Simulation summary

[r2SCAN+rVV10] monoclinic CoFeSe4 (P2/m): volume per atom = 19 Å3/atom
[r2SCAN+rVV10] monoclinic Cl3Pm2 (C2/m): volume per atom = 28 Å3/atom
[r2SCAN] MgNi2 (Fd-3m): volume per atom = 13 Å3/atom [observed: MgNi2 (P63/mmc): volume = 13.29 Å³/atom (diffraction)]
[r2SCAN] Ni2AuSn (Pmmn): volume per atom = 14 Å3/atom
[r2SCAN+U+rVV10] monoclinic Cl6CrRbSb (C2): volume per atom = 31 Å3/atom
[r2SCAN+rVV10] cubic Cl6Cs2GaLa (Fm-3m): volume per atom = 35 Å3/atom
[r2SCAN] Ca2Au3Ga (Pmm2): volume per atom = 22 Å3/atom
[r2SCAN] cubic AlBa2S6U (Fm-3m): volume per atom = 24 Å3/atom
[r2SCAN] rhombohedral Ag2Pd7Sr3 (R-3m): volume per atom = 20 Å3/atom
[r2SCAN] orthorhombic Cs3F8Ti (Cmcm): volume per atom = 21 Å3/atom
[r2SCAN] Mg3Al2 (P4132): volume per atom = 20 Å3/atom
[r2SCAN+U] monoclinic MnO5S (C2/c): volume per atom = 11 Å3/atom
[r2SCAN] monoclinic As2BaNi2 (C2/c): volume per atom = 20 Å3/atom
[r2SCAN+rVV10] CuPS3 (C2/m): volume per atom = 19 Å3/atom
[r2SCAN] tetragonal CrNiRh2 (I4/mmm): volume per atom = 13 Å3/atom
[r2SCAN+rVV10] Cs2SiPo3 (C2/m): volume per atom = 45 Å3/atom
[r2SCAN] monoclinic Ga7Pt4Y3 (C2/m): volume per atom = 18 Å3/atom
[r2SCAN+rVV10] C12H10Cl2N2O2 (P-1): volume per atom = 11 Å3/atom
[r2SCAN] NbNi14Ge (P4/mmm): volume per atom = 11 Å3/atom
[r2SCAN] monoclinic CoNi3Pd (P2_1/m): volume per atom = 12 Å3/atom
[r2SCAN] orthorhombic CrSn3V12 (Pmmm): volume per atom = 15 Å3/atom
[r2SCAN] orthorhombic As3Ca2CoNi2 (Immm): volume per atom = 17 Å3/atom
[r2SCAN] CuMn2S4 (Fd-3m): volume per atom = 17 Å3/atom
[r2SCAN+rVV10] C16H12ClNO2S (Cc): volume per atom = 10 Å3/atom
[r2SCAN] cubic Ba6In2O (Fm-3m): volume per atom = 39 Å3/atom
[r2SCAN] tetragonal AlGaLi2Ni2Ti2 (P-4m2): volume per atom = 13 Å3/atom
[r2SCAN] monoclinic F6Fr5Tl (C2/m): volume per atom = 28 Å3/atom
[r2SCAN] Sc3RuGa3Sn2 (P-62m): volume per atom = 20 Å3/atom
[r2SCAN+rVV10] orthorhombic AuInS2 (Pccm): volume per atom = 24 Å3/atom
[r2SCAN] Ti5PtZn2 (I4/mmm): volume per atom = 16 Å3/atom
[r2SCAN+rVV10] Ag3IrI2Cl6 (C2/m): volume per atom = 25 Å3/atom
[r2SCAN] cubic Ba2CuO6Ta (Fm-3m): volume per atom = 13 Å3/atom